{"formula": "MnCuO2", "sg": "P-1", "case": "biaxially strained by -2% in the (001) plane", "observed": "unstrained MnCuO2 (triclinic low-temperature crednerite (C-1 setting), P-1): ordered moment = 3.03 μB (for Mn, 4 K, neutron powder diffraction)", "xc": "LDA", "maximum atom-resolved spin moment [μB]": 3.716}
{"formula": "BiY2O2", "sg": "I4/mmm", "case": "pressurized to 5 GPa", "xc": "r2SCAN", "N(E) within ~0.2 eV of E_F [states/eV per atom]": 0.114}
{"formula": "delafossite PdCoO2", "sg": "R-3m", "case": "-2% uniaxial strain along [0001]", "xc": "r2SCAN+SOC", "N(E) within ~0.2 eV of E_F [states/eV per atom]": 0.115}
{"formula": "ordered CuGaS0.5Se1.5", "sg": "P1", "xc": "PBEsol", "ΔH_f [eV atom⁻¹]": -0.49}
{"formula": "Ir7Mn2", "sg": "P-31m", "xc": "HSE06", "remark": "not the ground state; doubtful", "volume [Å^3/atom]": 14.1}
{"formula": "KNbO3 (potassium niobate)", "sg": "P4mm", "xc": "evGW@r2SCAN", "theoretical minimum direct band gap [eV]": 4.513}
{"formula": "ordered Mg0.5Cd0.5CoTe2", "sg": "I-4m2", "xc": "PBEsol", "magnetic moment [μB per atom]": 0.12}
{"formula": "ordered Ga0.625Al0.375Te0.125Se0.875", "sg": "P3m1", "case": "biaxially strained by -0.75% in the (0001) plane", "xc": "HSE06+D3", "theoretical minimum direct band gap [eV]": 1.393, "strain energy per atom [meV/atom]": 1.142, "mean in-plane stress σ_∥ (positive = tensile) [GPa]": -0.877}
{"formula": "BiInRb2I6", "sg": "R3", "xc": "MACE-MPA-0 (machine-learned potential)", "bulk elastic modulus [GPa]": 12}
{"formula": "NbZrSi", "sg": "P-62m", "xc": "HSE06", "ΔH_f [eV atom⁻¹]": -0.76}
{"formula": "LiPdV2", "sg": "P4/mmm", "xc": "LDA", "N(E) within ~0.2 eV of E_F [states/eV per atom]": 0.999}
{"formula": "TiMnSc2O6", "sg": "R3", "xc": "r2SCAN", "remark": "doubtful", "directionally averaged hole effective mass (harmonic mean) [m₀]": 3.878}
{"formula": "Sn4CuAu2Co", "sg": "P3m1", "xc": "PBEsol+DMFT", "largest persistent d-electron local moment in the paramagnet [μB]": 0.208, "largest instantaneous d-shell magnetic moment [μB]": 1.391, "ratio of the quasiparticle effective mass to the band mass": 1.210}
{"formula": "Co4Si", "sg": "I4/m", "case": "magnetic configuration: parallel", "xc": "r2SCAN", "maximum atom-resolved spin moment [μB]": 1.536}
{"formula": "TiHgCu2S2Se2", "sg": "Fmm2", "xc": "SevenNet-0 (machine-learned potential)", "min. optical phonon freq. at Γ (imag. as negative) [cm⁻¹]": 28.53}
{"formula": "Y3SiN", "sg": "Pm-3m", "xc": "SevenNet-l3i5 (machine-learned potential)", "volume [Å^3/atom]": 21.1}